In2Te6Zr3 (No. 12) by r²SCAN+rVV10 → elongation of the equilibrium crystal habit 1.02, flatness of the equilibrium crystal habit 1.504, percentage of total facet area from the dominant form in the equilibrium morphology 34 %, weighted surface energy of the Wulff shape 0.35 J m⁻², formation energy of a 5-nanometer particle -0.722 eV per atom, sphericity of the Wulff shape 0.87
antiperovskite Ca3NPb by r²SCAN → density ρ 4.81 g cm⁻³, decomposition energy (negative if stable) -8 meV/atom, cohesive energy (E_coh) 3.70 eV per atom, density of states at the Fermi level 0.55 per eV per atom
Sc2Zr5O13 (P-1) by r²SCAN → bulk elastic modulus 212 GPa
GaGe3Ni2 (No. 20), (1 1 2) facet, spin-restricted by r²SCAN → surface formation energy 1.1 J m⁻²
La2SnZn5 (No. 63) by r²SCAN → calculated band gap E_g 0.0 eV
Ge2IrNi3 (No. 26) by r²SCAN → density ρ 11.48 g cm⁻³, decomposition energy (negative if stable) 32 meV/atom, cohesive energy (E_coh) 5.05 eV per atom, density of states at the Fermi level 0.30 per eV per atom
ordered Hf0.5Zr0.5O2 (No. 65) by r²SCAN, of the electrons alone, at long wavelengths → Δn 0.132, refractive index 2.125
cubic nickel diphosphide (No. 205), (1 0 0) facet, spin-restricted by r²SCAN → WF 5.0 eV
AlGaHgS4 (No. 82) by r²SCAN → net spin moment 0.0 μB/atom
Ca3Fe12O48Ti16V (No. 146) by r²SCAN+U → E_form -2.7 eV per atom
CaMg12 (No. 139) by r²SCAN+rVV10 → net spin moment 0.0 μB/atom
Lu2Si2O7 (C2/m) by an estimate of Ce³⁺'s light (r²SCAN+U ΔSCF and a learned potential's force constants) → estimated Stokes shift for trivalent cerium 0.17 eV, est. emission FWHM per band (Ce³⁺ doublet, 300 K) 176 meV
H3ILiN (No. 36) by r²SCAN+rVV10 → density ρ 2.63 g cm⁻³, decomposition energy (negative if stable) -58 meV/atom, cohesive energy (E_coh) 3.23 eV per atom
yttrium(III) selenide (No. 70) by r²SCAN → elastic shear modulus 28 GPa, E-modulus 70 GPa
AlSbSe3 (No. 36), (0 1 0) facet by r²SCAN+rVV10 → surface formation energy 0.1 J m⁻²
CdC6H6O6N2·5H2O (C2/c) by r²SCAN+rVV10 → density ρ 2.18 g cm⁻³, decomposition energy (negative if stable) 83 meV/atom, cohesive energy (E_coh) 4.37 eV per atom
Mn5GeSi2 (Amm2) by r²SCAN → calculated band gap E_g 0.0 eV
C6Ta5V (No. 12) by r²SCAN → bulk elastic modulus 316 GPa
B20 RhSn, spin-restricted by r²SCAN+rVV10 → volume 17 Å3/atom; vs experimental value: RhSn (P213): volume 16.92 Å³/atom (diffraction)
As2BaCa2O8 (No. 15) by r²SCAN+rVV10 → density ρ 4.69 g cm⁻³, decomposition energy (negative if stable) 31 meV/atom, cohesive energy (E_coh) 5.27 eV per atom
Sm3WO6(BO3) (P63) by r²SCAN → density ρ 7.50 g cm⁻³, decomposition energy (negative if stable) -15 meV/atom
C12A7 (No. 82) by HSE → calculated minimum direct band gap 3.17 eV; vs experimental value: Ca12Al14O33 (I-43d): band gap 7.0 eV (stoichiometric insulating C12A7, approximate)
InO8P2Y (No. 119) by HSE → calculated band gap E_g 5.4 eV
BeMgTe2 (No. 122) by an optimally tuned hybrid (PBE-based) → optimally tuned α_SR 40.3 %, spread Ω of the Wannier function used in the optimal tuning 2.99 Å²
Pd7W (No. 139), (1 1 4) facet by GGA-PBEsol → WF 5.2 eV
ZnAlSbTe (Pmm2) by r²SCAN+rVV10 → elastic shear modulus 28 GPa, E-modulus 71 GPa
distorted infinite-layer CaFeO2 by r²SCAN → frequency of the lowest Γ-point optical mode 93 cm^-1
Cs2AsTe3 (P21/c), (110) surface by r²SCAN+rVV10 → surface formation energy 0.3 J m⁻²
Pb3Ti2O7 (I4/mmm) by r²SCAN → vertical energy gap from the conduction band edge to the next band up 0.00 eV, minimum splitting between the top two valence bands near the VBM 0.17 eV, effective hole mass m_h* along the direction of smallest mass 0.39 m_0, highest hole effective mass in any crystal direction 2.65 m_0, energy separation between the VBM and the opposite-spin valence band edge 0.00 eV, energy separation between the highest and second-highest valence bands at the VBM k-point 0.33 eV
La2Pt3Si (No. 25) by r²SCAN+rVV10 → density ρ 11.17 g cm⁻³, decomposition energy (negative if stable) 45 meV/atom, cohesive energy (E_coh) 6.45 eV per atom, density of states at the Fermi level 0.51 per eV per atom
Sc3Se (No. 62), (0 3 1) facet by r²SCAN → WF 3.5 eV
Li2MgS4Sn (No. 31) by G0W0 with spin-orbit coupling → calculated band gap E_g 4.3 eV